RhAg5Au3 (space group Imm2) by DFT (r2SCAN) -> atomic volume 16.9 A^3/atom
ZrOsAs (space group P-62m), (10-10) surface plane, t_film = 11.3 Å by DFT (r2SCAN) -> average distance from each atom to its closest neighbor 2.569 Å, z_max − z_min of the slab's atomic positions 9.985 Å, shortest interatomic distance 2.456 Å
cadmium monoxide, (101) thin film, around 10 angstroms thick, outermost cadmium swapped out for zinc by HISS -> VBM depth below vacuum 7.14 eV
RbHg2InTe4 (space group I222), (010) surface plane, t_film = 13.2 Å by DFT (LDA) -> EA 4.10 eV
LaPtAuAl5 (space group Imm2), (010) surface plane, t_film = 10.9 Å by TM (remark: doubtful: it includes the strain energy of another functional's geometry) -> surface formation energy 1.54 J/m2
Mg4Cd2Y3Ag3 (space group Imm2) by DFT (LDA) (remark: doubtful: it includes the strain energy of another functional's geometry) -> formation enthalpy -0.27 eV/atom
Fe3Co2Pt3Ni4 (space group Pmm2) by DFT-PBEsol -> DOS within ~0.4 eV of E_F 0.827 states/eV per atom, electron spin polarization in an energy window around E_F -45.41 %, maximum local spin moment 3.009 μ_B
BaPd4Bi2 (space group P42/mnm), In substituting for Bi, 1 in 8 by DFT (r2SCAN) -> substitutional energy -0.23 eV
MgHg2SSe2 (space group Cmc2_1), (010) surface plane, t_film = 10.9 Å by DFT (LDA) (remark: doubtful: it includes the strain energy of another functional's geometry) -> surface formation energy 0.36 J/m2
Pt5PbP (space group P4/mmm) by PET-OMat-S (machine-learned potential) -> atomic volume 16.8 A^3/atom
gallium orthoniobate (space group I4_1md), (110) surface plane, t_film = 7.0 Å by hybrid DFT (HSE06) -> surface formation energy 0.84 J/m2
Pb3Sn2S4Se (space group I4mm), (110) surface, 11.7 Å film by DFT-PBEsol -> VBM depth below vacuum 4.02 eV
Ni9PbGe2 (space group P-3m1) by DFT (r2SCAN) (remark: doubtful: the average over energy may be far from the value at the Fermi level itself, and can even change the other way) -> DOS within ~0.4 eV of E_F 0.721 states/eV per atom
KAg2AlF6 (space group R-3), aluminum-site lead, 1/4 substitution by DFT (r2SCAN) (remark: doubtful) -> substitutional energy 7.46 eV
PtSSe (space group P-3m1), In substituting for Pt, 1 in 8 by r2SCAN+D3(BJ) -> substitutional energy 0.02 eV
beta-hafnium molybdate (space group C2/c), oxygen-site phosphorus (3-fold site), 1/32 substitution by OFR2 -> total spin magnetic moment of the cell 1 μ_B, maximum local spin moment 0.341 μ_B
tetragonal perovskite SnTiO3 (space group P4mm), tin-site antimony, 1/8 substitution by optB86b-vdW (remark: doubtful) -> total spin magnetic moment of the cell 0.109 μ_B, maximum local spin moment 0.016 μ_B
BaZn2Sb2 (space group P-3m1) by PET-OMat-S (machine-learned potential) -> atomic volume 30.0 A^3/atom
Hf4AlC3 (space group P6_3/mmc) by hybrid DFT (HSE06) -> bulk modulus B_0 179 GPa
ZrCu7Al5 (space group Cm), Zn substituting for Al (next to 5 Al, 8 Cu and 1 Zr), 1 in 10 by MACE-MPA-0 (machine-learned potential) -> substitutional energy 0.45 eV
cobaltic chloride (space group P-31m), nanosheet, thickness of 4 layers by r2SCAN+rVV10 -> average distance from each atom to its closest neighbor 2.238 Å, thickness d from the bottommost to the topmost atom 19.75 Å, mean layer spacing 5.739 Å
CsKAs3 (space group Fmmm) by DFT-PBEsol -> formation enthalpy -0.40 eV/atom
Ga2AlAsSb2 (space group Pm), gallium-site tin (site 3 of 4), 1/8 substitution by DFT (r2SCAN) -> theoretical energy separation between the highest filled and lowest empty states 0.000 eV
Nb2Co3Sn (space group P63/mmc), (10-10) surface, 12.9 Å film by DFT (LDA) (remark: doubtful: it includes the strain energy of another functional's geometry) -> surface formation energy 3.02 J/m2
ordered Cd0.5Zn0.5S0.75Se0.25 (space group R3m), (11-20) surface plane, t_film = 4.0 Å by DFT (LDA) -> VBM depth below vacuum 6.12 eV
WNiSi (space group Pnma), (001) surface plane, t_film = 13.9 Å by DFT-PBEsol -> work function Φ 4.59 eV
zirconium disulphide (space group R-3m), nanosheet, 1 ML by HSE06+D3 -> VBM depth below vacuum 7.08 eV [experiment: ZrS2 (P-3m1): ionisation energy = 6.9 eV (single crystal, (001) face, photoemission threshold)]
caesium hexachloroplumbate(IV) (space group P-3), neutral chlorine vacancy, supercell size: 27 atoms, reference: pure elements by MACE-MPA-0 (machine-learned potential) -> defect formation energy 0.97 eV
Ru2RhCo3Al6 (space group Pm), neutral cobalt vacancy (site 1 of 3), 36-atom supercell by DFT-PBEsol -> DOS within ~0.4 eV of E_F 0.463 states/eV per atom
SrCuBiS3 (space group P2_1/m), (010) surface plane, t_film = 3.9 Å by DFT-PBEsol -> surface formation energy 0.51 J/m2
La3Ti2N6 (space group I4/mmm) by OFR2 -> DOS within ~0.4 eV of E_F 0.315 states/eV per atom
LaZr2Ir2 (space group I4/mmm), (100) surface, 6.8 Å film by DFT-PBEsol -> work function Φ 3.73 eV